First-principles data

Formula, Space group, System, Method, Remark, Result, observed
Ge₅SiTa₃, "C2, #5", -, r2SCAN, -, density of states within about 0.2 eV of the Fermi energy 0.363 states/eV per atom, -
CGe₂Si₂Sn, "Imm2, #44", "neutral Si-site vacancy (V_Si) (next to 4 Ge), supercell size: 30 atoms", PBE, -, "avg. 1NN radial relaxation around the defect (+ outward, − inward) -0.498 Å; largest atomic shift in the host crystal 0.652 Å", -
O₂Ti(B), -, "(100) surface, slab thickness = 11.7 Å", SevenNet-l3i5 (machine-learned potential), -, γ_surf 0.69 J/m^2, "TiO2 (rutile, P42/mnm): mean surface energy = 2.2 J/m² (anhydrous surface)"
tetragonal BaO₂(001) slab, "I4/mmm, #139", slab thickness = 13.8 Å, HSE06@PBE, -, calculated smallest valence-to-conduction band gap at the same k-point 4.069 eV, -
PdNi2, C2/c, -, vdW-DF, -, density of states within about 0.2 eV of the Fermi energy 1.586 states/eV per atom; spin polarization P close to the Fermi level -80.57 %; largest single-site spin moment (m_max) 0.716 μB, -
BiLi₂NbO₆(112̄0) slab, "R3̄, #148", slab thickness = 10.5 Å, PBE, -, electron affinity 6.22 eV, -
CdS(101̄0) slab, "P6₃/mmc, #194", slab thickness = 9.9 Å, PBEsol, -, γ_surf 0.55 J/m^2, -
CrB-type CaSi, -, -, MS2, -, density of states within about 0.4 eV of the Fermi energy 0.359 states/eV per atom, -
H₂Sr, -, "(111)-cut slab, ca. 10 Å thick, outermost hydrogen exchanged for bromine", HSE06, -, valence band maximum below the vacuum level 7.32 eV, -
PdNi, R-3m, "In substituting for Pd, 25% In", LDA, doubtful, total spin magnetic moment of the cell 1.868 μB, -
N₂SeTh₂, "I4/mmm, #139", "P substituting for Se (P_Se), 1/5 substitution", HSE06, -, calculated largest energy gap near the Fermi level 1.682 eV; calculated electronic gap between occupied and empty levels 0.000 eV; total spin magnetic moment of the cell 1 μB; largest single-site spin moment (m_max) 0.279 μB, -
GaSSeTl, -, "neutral Se-site vacancy (V_Se) in a sheet, supercell size: 36 atoms", PBE, -, calculated largest energy gap near the Fermi level 0.808 eV; calculated electronic gap between occupied and empty levels 0.808 eV, -
Be₄CdS₃Se₂(112̄0) slab, "R3m, #160", slab thickness = 7.2 Å, HSE06, -, calculated band gap E_g 3.74 eV, -
orthorhombic OsB2, Pmmn, "(100) surface, 4.3 Å film", MS2, -, electron work function 5.01 eV, -
AsIn₃Sb₂, "I4̄m2, #119", -, PBEsol, -, volume per atom 32.5 A^3/atom, -
GePt₂Si(100) slab, "Pmma, #51", slab thickness = 9.9 Å, PBE, -, average nearest-neighbor distance ⟨d_NN⟩ 2.466 Å; height difference between the highest and lowest nuclei in the film 7.776 Å; shortest interatomic distance 2.422 Å, -
Cu₃MgS₂Se₂, "P3m1, #156", "Bi substituting for Mg (Bi_Mg), 1/4 substitution", r2SCAN, -, substitution energy E_sub 2.62 eV, -
N₃Nb₂Ta, "P6̄m2, #187", "neutral Ta-site vacancy (V_Ta), supercell size: 24 atoms", LDA, -, density of states within about 0.4 eV of the Fermi energy 0.281 states/eV per atom, -
GeSc2Te4, I-4m2, "(100) surface, 5.8 Å film", CHGNet 0.3.0 (machine-learned potential), -, γ_surf 0.14 J/m^2, -
In2B3AlAs6, Cm, -, PBEsol, -, ρ 5.289 g/cm^3; average nearest-neighbor distance ⟨d_NN⟩ 2.196 Å; a-axis length 12.57 Å; lattice constant b 3.723 Å; c lattice constant 11.03 Å; lattice parameter β (conventional cell) 116.0 degrees, -
Sn3Ge3N8, Pm, "C substituting for N (site 1 of 8), 6.25% C", PBEsol, -, calculated largest energy gap near the Fermi level 0.307 eV; calculated electronic gap between occupied and empty levels 0.307 eV, -
CdS₂Zn, "P6₃mc, #186", -, HSE06, -, calculated smallest valence-to-conduction band gap at the same k-point 2.411 eV, -
BH₄Na, "P4₂/nmc, #137", -, HSE06, -, calculated smallest valence-to-conduction band gap at the same k-point 7.584 eV, -
Cd₃SSeTe(010) slab, "Imm2, #44", slab thickness = 11.1 Å, PBE, -, γ_surf 0.24 J/m^2, -
rutile O₂Sn(110) slab, -, slab thickness = 10.2 Å, PBE, -, valence band maximum below the vacuum level 7.25 eV, "O2Sn (rutile, P42/mnm): ionisation energy = 8.5 eV"
AlGaIn₂O₆, "P6̄m2, #187", "neutral Ga antisite on the In site (Ga_In), 30-site supercell, all Δμ = 0 relative to the elemental phases", PBE, doubtful: it includes the strain energy of another functional's geometry, defect formation energy -0.55 eV, -
Be₃CdSSe₃, "R3m, #160", "neutral Se antisite on the S site (Se_S), 32-site supercell, all Δμ = 0 relative to the elemental phases", MACE-MPA-0 (machine-learned potential), -, defect formation energy 0.37 eV, -
LiO₄Ti₂(010) slab, "Imm2, #44", slab thickness = 4.0 Å, r2SCAN+D3(BJ), doubtful: it includes the strain energy of another functional's geometry, γ_surf 0.96 J/m^2, -
In2SbAs, I-42d, -, PBE, -, density of states within about 0.4 eV of the Fermi energy 0.443 states/eV per atom, -
CoNi, R-3m, "(10-10) surface, 4.2 Å film", AM05, -, electron work function 4.34 eV, -
Ba2CaPbGe4O12, I4/mmm, -, PBEsol, -, calculated band gap E_g 0.00 eV, -
Ge₂SSe, "P2₁/m, #11", "ultrathin sheet, 1L", rev-vdW-DF2, -, energy of cleavage 0.50 J/m^2, -